Computed values

r2SCAN gives Fe3Co7 [C2/m] an atomic volume of 11 Å³/atom.

r2SCAN predicts that B4Ca2NiRh4 [Fmmm, orthorhombic] has an atomic volume of 13 Å³/atom.

r2SCAN gives Ge2Pd13 [P-1, triclinic] an atomic volume of 15 Å³/atom.

r2SCAN gives hexagonal nickel monotelluride an atomic volume of 18 Å³/atom. In the lab, it shows a volume of 18.15 Å³/atom (diffraction).

r²SCAN+rVV10 predicts that Ag4Se8Sn3 [R-3m, rhombohedral] has an atomic volume of 25 Å³/atom.

r²SCAN+rVV10 predicts that digold trisulfide (Au2S3) [C2, monoclinic] has an atomic volume of 25 Å³/atom.

r2SCAN gives Bi2Rb3Tl3 [Cmcm, orthorhombic] an atomic volume of 41 Å³/atom.

r²SCAN+rVV10 gives ordered Bi2Se1.5S1.5 [Pmc21, orthorhombic] an atomic volume of 27 Å³/atom.